Simulation summary

Experiment gives CoGeMn2 (F-43m) a = 5.8 Å (polycrystal, powder XRD). inverse Heusler CoGeMn₂ was studied in GGA-PBEsol (remark: doubtful), where its lattice constant a equals 5.648 Å.

Within GGA-PBEsol, the (010) surface of Ag5In2Sn2 in P-1 (15.2 Å film) is found to have a surface formation energy of 0.67 J/m².

Within r²SCAN, a (110)-oriented surface of AuIn₂Pd in #225 (11.7 Å thin film) (remark: doubtful) is found to have a DOS within ~0.2 eV of EF of 0.301 states/eV per atom.

Neutral V_In (site 2 of 2) in CaGaIn₆ in #123 (32-atom simulation cell, with respect to the elemental phases) was studied in r²SCAN, where its formation enthalpy equals 0.59 eV.

Within r²SCAN, Co_Pt in Cu₃Pt₂ in #12 (1 out of 12) is found to have a lattice constant a of 8.248 Å, a cell length b of 3.772 Å, a cell length c of 5.839 Å, an average nearest-neighbor distance at the 12-coordinate dopant site of 2.615 Å and a volumetric strain based on volume per atom of -0.923 %.

Within HLE16, La_Cd in CdO₈Zn₇ in #156 (1 out of 4) is found to have a computed energy gap between occupied and unoccupied states of 0.000 eV.

A (110)-oriented surface of HfN₅Ti₂V₂ in #139 (8.5 Å thin film) was studied in r²SCAN, where its average distance from each atom to its closest neighbor equals 2.030 Å, its vertical distance between the film's topmost and bottommost nuclei equals 6.614 Å and its shortest nearest-neighbor distance equals 1.966 Å.

CMoV in #29 was studied in r²SCAN, where its DOS within ~0.4 eV of EF equals 0.535 states/eV per atom.

A (11-20)-oriented surface of Co₅FePd₂ in #156 (5.1 Å thin film) was studied in HSE12 (remark: doubtful: the cells may be in different spin or electronic states, so their differences needn't come from the stated change), where its work function equals 4.42 eV.

Within BLYP, η-AuSn₄ in #68 is found to have a computed E_gap of 0.00 eV.

Within r²SCAN, Nb substituting for Cd in Cu2CdSiS4 in Pmn21 (1 in 4) is found to have a total spin magnetic moment of the cell of 1 Bohr magnetons and a maximum atom-resolved spin moment of 0.653 Bohr magnetons.

Within optPBE-vdW, a neutral Zn vacancy in IrZnGa in P-62m (27-atom cell) is found to have a DOS within ~0.4 eV of EF of 0.381 states/eV per atom.

Within LDA, Cs3AgO in P63/mmc is found to have a me* of 0.58 m0.

Within HSE06, Bi4As3 in R-3m (remark: doubtful) is found to have a DOS within ~0.4 eV of EF of 0.467 states/eV per atom.

Cu₃Ge₂Sr in #194 was studied in HSE06, where its DOS within ~0.4 eV of EF equals 0.331 states/eV per atom.

Within HSE06, a (101)-oriented surface of Pt₅Rh₄Zn in #123 (5.4 Å thin film) (remark: doubtful: it includes the strain energy of another functional's geometry) is found to have a surface formation energy of 2.01 J/m².

A (100)-oriented surface of Mo₃Ta in #12 (4.7 Å thin film) was studied in HSE06, where its computed E_gap equals 0.00 eV.

A (001)-oriented surface of pyrite-type GeN₂ (7.0 Å thin film) was studied in rev-vdW-DF2, where its surface formation energy equals 1.96 J/m².

Within GGA-PBEsol, Mo2C in Pnnm (remark: doubtful: the average over energy may be far from the value at the Fermi level itself, and can even change the other way) is found to have a DOS within ~0.4 eV of EF of 0.579 states/eV per atom.

Within r²SCAN, Mn_Ti (next to 8 Pt, 2 Ta and 2 Ti) in Pt₃TaTi₂ in #74 (1 out of 12) is found to have a maximum atom-resolved spin moment of 3.862 Bohr magnetons.

Within r²SCAN, N substituting for C in Sc2C in P-3m1 (1 in 9) is found to have a DOS within ~0.4 eV of EF of 0.763 states/eV per atom.

A (11-20)-oriented surface of Au₂InSb in #187 (6.5 Å thin film) was studied in r²SCAN (remark: doubtful), where its DOS within ~0.2 eV of EF equals 0.499 states/eV per atom.

Within r²SCAN, neutral V_Fr in AsCl₅Fr₂ in #107 (32-atom simulation cell) is found to have a mean outward relaxation of the nearest neighbours around the defect of 0.056 Å and a greatest distance moved by any host atom of 0.157 Å.

A (110)-oriented surface of GaMoO₄ in #109 (6.9 Å thin film) was studied in optB88-vdW (remark: doubtful: it includes the strain energy of another functional's geometry), where its surface formation energy equals 1.10 J/m².

Ge substituting for Si in Nb4ZnSi in P4/mcc (1 in 4) was studied in r²SCAN, where its substitutional energy equals 0.63 eV.

Within vdW-DF2, Al_Cr in CrO₂Sn in #194 (1 out of 8) (remark: doubtful: it includes the strain energy of another functional's geometry) is found to have a substitutional energy of -2.36 eV.

A (100)-oriented surface of Ca₂Ni₂Zn in #71 (6.1 Å thin film) was studied in GGA-PBEsol, where its surface formation energy equals 1.10 J/m².

Within GGA-PBEsol, a film, in (100) orientation, of Au₃In₂Pd₂ (film thickness ~9 Å, plane indexed on the ordered lattice, Sn replacing the outermost Pd atoms) is found to have an average distance from each atom to its closest neighbor of 2.789 Å, a thickness between the outermost atoms of 8.526 Å and a nearest-neighbor distance between a substituted site and the rest of the film of 2.897 Å.

Within r²SCAN, neutral Hᵢ in AlO₆Si₂ in #21 (36-atom simulation cell, with respect to the elemental phases) is found to have a formation enthalpy of -1.59 eV.

Sb_Sn in GeSn₂Te₄ in #2 (1 out of 10) was studied in r²SCAN, where its substitutional energy equals 0.31 eV.

Within MACE-MPA-0 (machine-learned potential), a neutral Co vacancy in TiIrCoAl in P4mm (32-atom cell, from the pure elements) is found to have a formation enthalpy of 1.39 eV.

A (010)-oriented surface of BiOsSe in #14 (12.8 Å thin film) was studied in rev-vdW-DF2, where its CBM depth below vacuum equals 4.50 eV.